Calculated properties

LDA+SOC run on intermetallic La3RuSn in Pm-3m, under an applied pressure of 2 GPa finished: density of states N(E) averaged over approximately E_F ± 0.2 eV = 0.599 states/eV per atom
OFR2 run on manganese aluminum in P4/mmm, ε_[110] = -1.5%, uniaxial finished: density of states N(E) averaged over approximately E_F ± 0.2 eV = 0.503 states/eV per atom, mean magnitude of the group velocity on the Fermi surface = 4.986 10⁵ m/s, spin polarization ratio near the Fermi energy = -35.80 %, largest single-site spin moment (m_max) = 2.466 Bohr magnetons, E_strain = -1.728 meV per atom, uniaxial normal stress (compression negative) = -2.368 GPa [experiment: unstrained MnAl (τ, P4/mmm): ordered moment 1.94 μB (for Mn)]
PBEsol run on intermetallic Ti2WAl2 in C2/m, +2.4% (001) biaxial strain finished: density of states N(E) averaged over approximately E_F ± 0.2 eV = 0.782 states/eV per atom, E_strain = 16.41 meV per atom, half-trace of the in-plane stress tensor (compression negative) = 6.543 GPa
TPSS run on intermetallic MnIrCoSn in F-43m finished: density of states N(E) averaged over approximately E_F ± 0.2 eV = 0.281 states/eV per atom, mean magnitude of the group velocity on the Fermi surface = 5.979 10⁵ m/s, spin polarization ratio near the Fermi energy = 83.99 %, largest single-site spin moment (m_max) = 3.418 Bohr magnetons
HSE06 run on Mn6CAs2 in P-31m, under an applied pressure of 10 GPa finished: density of states N(E) averaged over approximately E_F ± 0.2 eV = 0.344 states/eV per atom, spin polarization ratio near the Fermi energy = -23.40 %, largest single-site spin moment (m_max) = 3.588 Bohr magnetons
vdW-DF2 run on Cr2TaHfC4 in P2/m (remark: not the ground state) finished: density of states N(E) averaged over approximately E_F ± 0.2 eV = 0.559 states/eV per atom, spin polarization ratio near the Fermi energy = 45.05 %, largest single-site spin moment (m_max) = 1.976 Bohr magnetons
PBEsol run on Co2AuSn in P4/mmm, -1% biaxial strain in the (100) plane finished: density of states N(E) averaged over approximately E_F ± 0.2 eV = 0.799 states/eV per atom, mean magnitude of the group velocity on the Fermi surface = 2.090 10⁵ m/s, spin polarization ratio near the Fermi energy = -62.35 %, largest single-site spin moment (m_max) = 0.658 Bohr magnetons, E_strain = 2.695 meV per atom, half-trace of the in-plane stress tensor (compression negative) = -3.171 GPa
v2-sregTM run on iron monoaluminide in Pnma finished: density of states N(E) averaged over approximately E_F ± 0.2 eV = 0.602 states/eV per atom, spin polarization ratio near the Fermi energy = -37.15 %, largest single-site spin moment (m_max) = 2.090 Bohr magnetons [experiment: FeAl (Pm-3m): ordered moment 0 μB (for Fe)]
PBEsol run on TiRuNi3Si3 in Amm2 finished: density of states N(E) averaged over approximately E_F ± 0.2 eV = 0.532 states/eV per atom
rSCAN run on KRhBr6 (potassium rhodium bromide) in R-3 (remark: doubtful: a missing or small moment may come from starting with too little spin, or none) finished: density of states N(E) averaged over approximately E_F ± 0.2 eV = 1.043 states/eV per atom
r2SCAN+SOC run on L12 InNi3, shear strain of +4.5% between the [001] and [110] directions finished: density of states N(E) averaged over approximately E_F ± 0.2 eV = 0.722 states/eV per atom, largest single-site spin moment (m_max) = 0.337 Bohr magnetons, max. abs. orbital moment on a single atom = 0.026 Bohr magnetons
PBEsol run on MAX-phase InZr2N, -0.8% (0001) biaxial strain finished: density of states N(E) averaged over approximately E_F ± 0.2 eV = 0.396 states/eV per atom, E_strain = 1.657 meV per atom, half-trace of the in-plane stress tensor (compression negative) = -2.024 GPa
PBEsol run on Ni2SSe2 in R-3m, under an applied pressure of 3 GPa finished: density of states N(E) averaged over approximately E_F ± 0.2 eV = 0.593 states/eV per atom
HSE06 run on intermetallic Y8Pd in P-62m, -2.4% (0001) biaxial strain finished: density of states N(E) averaged over approximately E_F ± 0.2 eV = 0.845 states/eV per atom
LDA run on ordered Cd0.5Zn0.5Se in P4/mmm finished: density of states N(E) averaged over approximately E_F ± 0.2 eV = 0.316 states/eV per atom, mean magnitude of the group velocity on the Fermi surface = 4.523 10⁵ m/s
r2SCAN+rVV10 run on intermetallic MoW2Al6 in C222, under an applied pressure of 6 GPa finished: density of states N(E) averaged over approximately E_F ± 0.2 eV = 0.639 states/eV per atom